| formula | space group | case | experiment | theory | result |
|---|---|---|---|---|---|
| Cl6LiRb2Sc | Fm-3m | - | a = 10.107 Å (elpasolite (cubic K2NaAlF6 type), powder X-ray diffraction) | HSE06 hybrid DFT | mass per unit volume 2.756 g/cm³; ⟨dNN⟩ 2.720 Å; lattice parameter a 10.16 Å; mean bond length between the Sc site and its 6 nearest neighbours 2.489 Å |
| AsBeNa | P4/nmm | - | AsBeNa (Ni2In type, P63/mmc): density 3.16 g/cm³ (directly measured density) | r2SCAN meta-GGA | mass per unit volume 3.440 g/cm³; ⟨dNN⟩ 2.553 Å; lattice parameter a 3.889 Å; unit-cell parameter c 6.824 Å; shortest Be–X distance (X any atom) 2.356 Å |
| BeHgMgSe3 | Imm2 | - | - | HSE06 hybrid DFT | mass per unit volume 5.457 g/cm³; ⟨dNN⟩ 2.442 Å; lattice parameter a 3.997 Å; length of lattice vector b 4.023 Å; unit-cell parameter c 17.82 Å; mean bond length between the Mg site and its 4 nearest neighbours 2.551 Å |
| BaCaCdSe3 | Cmcm | - | - | r2SCAN meta-GGA | mass per unit volume 5.016 g/cm³; ⟨dNN⟩ 2.803 Å; lattice parameter a 4.365 Å; length of lattice vector b 14.43 Å; unit-cell parameter c 11.07 Å; mean radius of the first coordination shell around the selenium site 2.901 Å |
| Ba3CdO9Ta2 | P-3m1 | - | a = 5.871, c = 7.242 Å (powder XRD) | HSE06 hybrid DFT | mass per unit volume 7.865 g/cm³; ⟨dNN⟩ 2.173 Å; lattice parameter a 5.879 Å; unit-cell parameter c 7.268 Å; mean bond length between the Cd site and its 6 nearest neighbours 2.256 Å |
| Ba2MgOSr | P4/mmm | - | - | r2SCAN meta-GGA | mass per unit volume 4.001 g/cm³; ⟨dNN⟩ 2.934 Å; lattice parameter a 5.710 Å; unit-cell parameter c 5.125 Å; avg. distance from Ba to its 2 NNs 2.855 Å; avg. distance from Sr to its 2 NNs 2.562 Å |
| cubic In2O3 | - | -1.2% (001) biaxial strain | unstrained In2O3 (cubic, Ia-3): density 7.12 g/cm³ | r2SCAN meta-GGA | mass per unit volume 7.125 g/cm³; ⟨dNN⟩ 2.130 Å; minimum first-shell coordination distance d_min of In 2.124 Å; first-shell In bond distance (max.) 2.225 Å; out-of-plane strain normal to (001) 1.195 % |
| NiTaTi2 | P4/mmm | - | - | r2SCAN meta-GGA | mass per unit volume 8.986 g/cm³; ⟨dNN⟩ 2.677 Å; lattice parameter a 2.927 Å; unit-cell parameter c 7.235 Å; mean bond length between the Ti site and its 4 nearest neighbours 2.600 Å |
| Ag4PdY | R3m | - | - | r2SCAN meta-GGA | mass per unit volume 9.182 g/cm³; ⟨dNN⟩ 2.854 Å; lattice parameter a 5.405 Å; unit-cell parameter c 13.44 Å; mean radius of the first coordination shell around the silver site 2.951 Å |
| C4CrSi2W | P3m1 | - | - | r2SCAN meta-GGA | mass per unit volume 6.266 g/cm³; ⟨dNN⟩ 1.926 Å; lattice parameter a 3.111 Å; unit-cell parameter c 10.75 Å; mean bond length between the Cr site and its 4 nearest neighbours 1.961 Å |
| InSb3Se4Te2 | R3m | - | - | r2SCAN+rVV10 | mass per unit volume 6.132 g/cm³; ⟨dNN⟩ 2.845 Å; lattice parameter a 4.110 Å; unit-cell parameter c 58.38 Å; mean bond length between the In site and its 6 nearest neighbours 2.898 Å |
| GaTiZr4 | P4/mmm | - | - | r2SCAN meta-GGA | mass per unit volume 6.399 g/cm³; ⟨dNN⟩ 2.988 Å; lattice parameter a 3.126 Å; unit-cell parameter c 12.81 Å; mean bond length between the Ga site and its 12 nearest neighbours 3.002 Å |